According to r²SCAN, RuRh2Pd in R-3m has an average volume per atom of 13.9 Å³/atom.

According to r²SCAN, Ca1 Mg5 Pd2 in Immm, No. 71 has an average volume per atom of 21.9 Å³/atom.

At the r²SCAN level, Be1 H2 O2 in P4_12_12, No. 92 shows an average volume per atom of 6.7 Å³/atom. In experiments on Be1 H2 O2 (P212121), the volume is 7.38 Å³/atom (diffraction).

At the r2SCAN+rVV10 level, Ag5Si2Te7 in Cc shows an average volume per atom of 29.8 Å³/atom.

At the r2SCAN+rVV10 level, La2PdTe3 in Pnma shows an average volume per atom of 29.3 Å³/atom.

At the r2SCAN+rVV10 level, Fr1 La1 Se3 Zn1 in Cmcm, No. 63 shows an average volume per atom of 33.0 Å³/atom.

According to r²SCAN, Al3 Ba2 Ga4 Mg1 in P-4m2, No. 115 has an average volume per atom of 23.4 Å³/atom.

At the r²SCAN level, As1 Hf3 in C2/c, No. 15 shows an average volume per atom of 19.9 Å³/atom. In the lab, it shows a volume of 19.83 Å³/atom (diffraction).

According to r²SCAN, Ba1 Mg4 Sn8 in I4/mmm, No. 139 has an average volume per atom of 26.7 Å³/atom.

According to r²SCAN, O8 P2 Ru1 Sr1 in C2/m, No. 12 has an average volume per atom of 12.8 Å³/atom.

According to r2SCAN+rVV10, Bi2 Sr2 Zn1 in Cmc2_1, No. 36 has an average volume per atom of 33.3 Å³/atom.

At the r2SCAN+rVV10 level, F5 O1 Tc1 Tl2 in Fmm2, No. 42 shows an average volume per atom of 16.9 Å³/atom.

According to r²SCAN, Nd2AuP3 in Pnma has an average volume per atom of 22.0 Å³/atom. Experimentally, Nd2AuP3 (P21/c) has a volume of 21.30 Å³/atom (diffraction).

At the r²SCAN level, Gd3 Os1 in Pnma, No. 62 shows an average volume per atom of 27.3 Å³/atom.

At the r²SCAN level, Ir1 Si1 Ti1 in P-62m, No. 189 shows an average volume per atom of 14.4 Å³/atom.

At the r²SCAN level, V12PtSn3 in Pmmm shows an average volume per atom of 15.1 Å³/atom.

According to r²SCAN, Ni1 Pt1 Sn1 in P2_1/m, No. 11 has an average volume per atom of 15.6 Å³/atom.

According to r2SCAN+rVV10, C4H6ClLiO6 in P-1, No. 2 has an average volume per atom of 9.8 Å³/atom. Experiment gives it a volume of 10.29 Å³/atom (110 K, diffraction).

At the r2SCAN+U+rVV10 level, BiW2O2Cl8 in P-1 shows an average volume per atom of 24.5 Å³/atom.

At the r2SCAN+rVV10 level, Nb5 Te8 in P312, No. 149 shows an average volume per atom of 25.8 Å³/atom.

According to r²SCAN, Cd1 Fr2 Sn1 in Cmcm, No. 63 has an average volume per atom of 48.9 Å³/atom.

At the r²SCAN level, Dy1 In1 Ir1 in P-62m, No. 189 shows an average volume per atom of 21.1 Å³/atom.

At the r²SCAN level, Ca1 Rh5 Sc4 in P4/mmm, No. 123 shows an average volume per atom of 17.1 Å³/atom.

According to r²SCAN, KBeAcF6 in P21/m has an average volume per atom of 15.3 Å³/atom.